Within HSE06 hybrid DFT, H4MnO2BrCl (space group Cm) (+1.5% uniaxial strain along [010]) is found to have a calculated E_gap of 4.6 eV.
Within HSE06@PBE, In2ClBr (space group Amm2) is found to have a calculated E_gap of 1.1 eV.
NaSbF6 (sodium hexafluoroantimonate) (space group Fm-3m, No. 225) (under uniaxial strain of -0.8% in the [110] direction) was studied in DFT (PBE), where its calculated E_gap equals 5.0 eV.
Within DFT-LDA, ordered Mg0.2Cd0.6Zn0.2Te (space group Cm, No. 8) is found to have a calculated E_gap of 0.8 eV.
Within DFT (PBE), Ag3Cu3Sn2 (space group Pmm2) (-0.75% biaxial strain in the (100) plane) is found to have a calculated E_gap of 0.0 eV.
Within HSE06@PBE, rutile germanium dioxide (space group P4_2/mnm, No. 136) is found to have a calculated E_gap of 3.0 eV. Experimentally, it has a band gap of 4.68 eV (rutile, 10 K, optical absorption).
Within r2SCAN meta-GGA, Ca3LaTaAl3O12 (space group Amm2, No. 38) (constrained to the Sr3LaTaAl3O12 lattice) is found to have a calculated E_gap of 0.0 eV.
Within GW (G0W0@LDA), the scandium gallium nitride Sc2GaN3 (space group P-3m1, No. 164) is found to have a calculated E_gap of 2.0 eV.
Within vdW-DF2, alpha-zirconium nitride bromide (constrained to the ZrNI lattice) is found to have a calculated E_gap of 1.7 eV.
Within DFT (PBEsol), intermetallic GaPt7 (space group Fm-3m, No. 225) is found to have a calculated E_gap of 0.0 eV.
Ti3Si3N8 (space group P-6, No. 174) (constrained to the Ge3Si3N8 lattice) was studied in HSE03, where its calculated E_gap equals 3.0 eV.
Within HSE06@PBE, BaZnAsF (space group P4/nmm, No. 129) is found to have a calculated E_gap of 1.0 eV.
LuB6 (lutetium hexaboride) (space group Pm-3m, No. 221) was studied in revTPSS, where its calculated E_gap equals 0.0 eV.
Within DFT (PBEsol), H2InFeSe4 (space group Pm, No. 6) (remark: doubtful) is found to have a calculated E_gap of 0.0 eV.
ordered Mg0.25Zn0.75O (space group P3m1, No. 156) (under uniaxial strain of +4.5% in the [0001] direction) was studied in PBEsol0, where its calculated E_gap equals 3.4 eV. Experiment gives Mg0.25Zn0.75O (alloy, P63mc) a band gap of 3.83 eV (film, optical absorption).
L10 AuAg (-0.5% (100) biaxial strain) was studied in LDA (VWN), where its calculated E_gap equals 0.0 eV.